## monoclinic FNRe (space group P2_1/c, #14)
r2SCAN results
volume: 11.3 Å³/atom

## cubic Br6Cs2Fe (space group Fm-3m, #225)
r2SCAN+U results
volume: 34.1 Å³/atom

## monoclinic As2KSi2 (space group C2/m, #12)
r2SCAN results
volume: 24.8 Å³/atom

## anatase titanium dioxide (space group I4_1/amd, #141)
r2SCAN results
volume: 11.4 Å³/atom
experiment: volume 11.17 Å³/atom (diffraction)

## orthorhombic AcO6RbTi2 (space group C222_1, #20)
r2SCAN results
volume: 13.3 Å³/atom

## hexagonal Cl3KV (space group P6_3/mmc, #194)
r2SCAN+U+rVV10 results
volume: 24.3 Å³/atom

## Pt2Sb (space group Cmc21)
r2SCAN results
volume: 18.1 Å³/atom

## Mo2Ir2PtB5 (space group Imm2)
r2SCAN results
volume: 10.7 Å³/atom

## corderoite (Cl2Hg3S2)
r2SCAN results
volume: 26.5 Å³/atom
experiment: volume 25.60 Å³/atom (diffraction)

## triclinic BH6LiN2 (space group P1, #1)
HSE06 results
volume: 8.7 Å³/atom

## Mg4Au (space group P213)
r2SCAN results
volume: 19.9 Å³/atom

## orthorhombic IrNaO5Rb2 (space group Fmm2, #42)
r2SCAN results
volume: 17.7 Å³/atom

## triclinic I10PtY6 (space group P-1, #2), spin-unpolarized
r2SCAN+rVV10 results
volume: 37.0 Å³/atom

## monoclinic MnNiSe3 (space group P2_1/c, #14)
r2SCAN+rVV10 results
volume: 20.4 Å³/atom

## CaHBr (space group P4/nmm)
r2SCAN+rVV10 results
volume: 19.3 Å³/atom
experiment: volume 19.62 Å³/atom (diffraction)

## orthorhombic GdO3Rb3 (space group Cmcm, #63)
r2SCAN results
volume: 24.4 Å³/atom